Calculated properties

SmYSb in #139
functional: the Hubbard-I limit (on PBEsol, with multiplets scaled to measurement)
4f electron-addition energy relative to the Fermi level: 0.47 eV
mean lanthanide oxidation state in the Hubbard-I limit: 3

Ca$_{3}$SmMgCu in #216
functional: the Hubbard-I limit (on PBEsol, with multiplets scaled to measurement)
4f electron-addition energy relative to the Fermi level: 0.48 eV
mean lanthanide oxidation state in the Hubbard-I limit: 3

Sm4N in Pm-3m
functional: the Hubbard-I limit (on PBEsol, with multiplets scaled to measurement)
4f electron-addition energy relative to the Fermi level: 1.00 eV
mean lanthanide oxidation state in the Hubbard-I limit: 3

Sm$_{2}$Lu$_{2}$BiSb in #107
functional: the Hubbard-I limit (on PBEsol, with multiplets scaled to measurement)
4f electron-addition energy relative to the Fermi level: 0.45 eV
mean lanthanide oxidation state in the Hubbard-I limit: 3